{"formula": "Cd3S2Se", "sg": "Immm", "xc": "DFT (r2SCAN)", "remark": "without LO-TO splitting", "highest optical phonon frequency at Γ [cm-1]": 242}
{"formula": "PbSrAg4O4", "sg": "C2", "xc": "AM05", "atomic volume [Å^3/atom]": 17.8}
{"formula": "PtHfS4", "sg": "P-3m1", "case": "under biaxial strain of -2% in the (0001) plane", "xc": "rVV10", "strain energy [meV atom⁻¹]": 10.04, "half-trace of the in-plane stress tensor (compression negative) [GPa]": -3.846}
{"formula": "Rb2MgZnF6", "sg": "Fm-3m", "xc": "DFT (LDA)", "formation enthalpy [eV atom⁻¹]": -3.13}
{"formula": "AlGa2AuAs4", "sg": "I-42m", "xc": "hybrid DFT (HSE06)", "frequency of the lowest Γ-point optical mode (negative values denote imaginary frequencies) [cm-1]": 54.06}
{"formula": "Sc2Rb2F4BrCl3", "sg": "I4mm", "xc": "r2SCAN+D3(BJ)", "maximum phonon frequency at Γ (simulation cell) [cm-1]": 583.5, "alloy formation enthalpy from the P4/mmm parent compounds RbScF2Cl2 and RbScF2Br2 [meV atom⁻¹]": 2.068}
{"formula": "Zn2AgMg", "sg": "P4/mmm", "xc": "LDA+SOC", "atomic volume [Å^3/atom]": 15.3}
{"formula": "PtRu7", "sg": "Fmm2", "xc": "DFT (LDA)", "atomic volume [Å^3/atom]": 13.3}
{"formula": "Au5Sn", "sg": "R32", "case": "at 20 GPa", "xc": "LDA (VWN)", "mean density of states in a window of roughly ±0.2 eV centred on EF [states/eV per atom]": 0.249}
{"formula": "ordered YAl0.5Ga0.5WO6", "sg": "P-3", "xc": "mBEEF", "remark": "doubtful", "orientationally averaged effective hole mass (harmonic average) [m_0]": 2.318}
{"formula": "IrKRb2Cl6", "sg": "I4/m", "xc": "rMS-RPBEl", "formation enthalpy [eV atom⁻¹]": -1.31}
{"formula": "Pd2Si", "sg": "P-62m", "xc": "DFT (r2SCAN)", "atomic volume [Å^3/atom]": 14.1, "measured": "volume = 13.94 Å³/atom (diffraction)"}